Computed values

Task: estimate the PBEsol result for PbZnAg$_2$Te$_4$ [I$\bar{4}$2m, tetragonal] (remark: without LO-TO splitting).
Answer: highest-frequency Γ mode without LO–TO splitting 182 cm⁻¹

Task: estimate the PET-OMat-S+D3(BJ) (machine-learned potential) result for C$_6$N$_4$ [P2$_1$/c, monoclinic] (at 0.5 GPa).
Answer: volume 14.8 Å³ per atom

Q: What does PBEsol give for Ag$_3$Pd [P6$_3$/mmc, hexagonal]?
A: The room-temperature resistivity is 2.1 μΩ-cm.

Task: estimate the rVV10 result for HfW$_3$Se$_4$Te$_4$ [Pmm2, orthorhombic].
Answer: lowest zone-center optical phonon frequency (negative if imaginary) 18.57 cm⁻¹

Task: estimate the TASK result for ZnCd$_3$S$_3$Se [Pm, monoclinic].
Answer: m$_e$* 0.20 mₑ

Q: What does vdW-DF2 give for ordered ZnS$_{0.8}$Te$_{0.2}$ [R3m, rhombohedral]?
A: The volume is 23.6 Å³ per atom.

Q: What does r2SCAN give for CsCl-type KH?
A: The volume is 19.1 Å³ per atom.
In experiments on KH (Fm-3m), the volume is 23.15 Å³/atom (diffraction).

Task: estimate the PBEsol result for Al$_2$ZnAgCa [Imm2, orthorhombic] (on the lattice of SrAgZnAl2).
Answer: room-temperature resistivity 16.7 μΩ-cm